Simulation summary

SrSnO3 in Imma by HSE06 -> enthalpy of formation -2.3 eV atom⁻¹
WSe2 in P42/mnm by OFR2 -> enthalpy of formation -0.1 eV atom⁻¹; vs lab value: WSe2 (P63/mmc): formation enthalpy -185.3 kJ/mol (298 K)
IrCu in P4/nmm by PBEsol (remark: without LO-TO splitting) -> highest phonon wavenumber at q = 0 (without LO–TO splitting) 246 1/cm
AlGaTe3 in Cc, biaxially strained by +2% in the (100) plane by r²SCAN -> mean atomic volume 34 A^3/atom
La2BiAs in R-3m by PET-OMAD-S (machine-learned potential) -> compression modulus 52 GPa
Cu3P2 in P-4m2 by r²SCAN -> density of states N(E) averaged over approximately E_F ± 0.2 eV 0.388 states/eV per atom, unscreened plasma energy averaged over polarisation directions 7.047 eV, ħω_p,ab 7.870 eV, intraband plasma energy for polarisation parallel to the c axis 5.011 eV, product of resistivity and electron mean free path, averaged over directions 8.394 10⁻¹⁶ Ω m², bulk resistivity × MFP, basal plane 6.876 10⁻¹⁶ Ω m²
InAlSTe in Pm, +1% biaxial strain in the (001) plane by HSE06 -> calculated smallest direct gap 1.944 eV
GdSeF in P4/nmm by SevenNet-l3i5+D3(BJ) (machine-learned potential) -> elastic stiffness constant C44 44.53 GPa, Poisson's ratio ν_H in the Hill approximation 0.305, polycrystalline P-wave velocity 4.542 km s⁻¹, transverse sound velocity v_t of the polycrystalline aggregate 2.404 km s⁻¹, elastic Debye temperature θ_D 304.7 K
MgTiFe4 in F-43m by PBEsol+SOC (remark: doubtful) -> density of states N(E) averaged over approximately E_F ± 0.2 eV 0.811 states/eV per atom, maximum atom-resolved spin moment 1.794 μ_B, maximum magnitude of the site-projected orbital moment 0.044 μ_B
TaZrMo4 in F-43m by PBEsol+SOC -> density of states N(E) averaged over approximately E_F ± 0.2 eV 0.697 states/eV per atom
HfTiRu2 in Fm-3m, biaxially strained by -1.2% in the (001) plane by SevenNet-0 (machine-learned potential) (remark: without LO-TO splitting) -> highest phonon wavenumber at q = 0 (without LO–TO splitting) 177 1/cm
SrCaAl4O8 in Pm by r2SCAN+rVV10 (remark: doubtful) -> m_h* (harmonic average over directions) 1.049 m₀
TaTiHf4Si4 in P4/m by r²SCAN -> enthalpy of formation -0.8 eV atom⁻¹
TaNi2B2 in I4/mmm by PBEsol -> elastic stiffness constant C33 540.0 GPa, elastic stiffness constant C44 192.9 GPa, unscreened plasma energy averaged over polarisation directions 5.405 eV, ħω_p,ab 4.381 eV, intraband plasma energy for polarisation parallel to the c axis 7.018 eV, product of resistivity and electron mean free path, averaged over directions 8.961 10⁻¹⁶ Ω m²
rock-salt TiC in Fm-3m by r2SCAN-L -> mean atomic volume 10 A^3/atom; vs lab value: volume 10.13 Å³/atom (diffraction)
Ta2Co3Cu in R-3m, +4.5% [0001]/[1-100] shear strain by PBEsol -> lowest Γ-point phonon frequency excluding acoustic modes (imaginary reported as negative) -86.22 1/cm